Experiment gives unstrained Ba2GeO4 (orthorhombic, Pnma) a refractive index of 1.83 (at 589 nm, least principal value). We ran G0W0+BSE on Ba2GeO4 (barium orthogermanate) [I4/mmm] (lattice parameters set to Ba2SnO4 values) and found that its refractive index at 589 nm including excitonic effects is 2.154. When TaPd3 (I4/mmm) is measured, the volume is 15.01 Å³/atom (diffraction). When TaPd3 [Pmmn] is calculated with MACE-MPA-0 (machine-learned potential), the mean atomic volume is 16 Å³ per atom. We ran r²SCAN+SOC on Ba2ZrTiN4 [P4mm] and found that its mean atomic volume is 17 Å³ per atom. We ran AM05 on RbAlSi [P-6m2] and found that its bulk modulus B0 is 34 GPa. When CsRbBr2F2 [I4mm] (pressurized to 2 GPa) is calculated with hybrid DFT (HSE06), the calculated direct gap Eg,dir is 3.930 eV. We ran MACE-MPA-0 (machine-learned potential) on Al4TiGeO10 [Amm2] (remark: without LO-TO splitting) and found that its maximum zone-center phonon frequency (no LO-TO splitting) is 868 cm^-1. When CaYPdAg [F-43m] is calculated with MACE-MPA-0 (machine-learned potential), the isotropic shear modulus μ (Hill approximation) is 23.08 GPa, the E_Hill is 60.91 GPa, the elastic tensor component C11 is 88.21 GPa, the elastic tensor component C12 is 40.25 GPa, the elastic tensor component C44 is 22.50 GPa and the Hill-averaged Poisson ratio is 0.320. When KCaBr3 (potassium calcium bromide) [Cmcm] (-2.25% biaxial (001) strain at constant perpendicular cell length) is calculated with rSCAN, the calculated direct gap Eg,dir is 5.138 eV.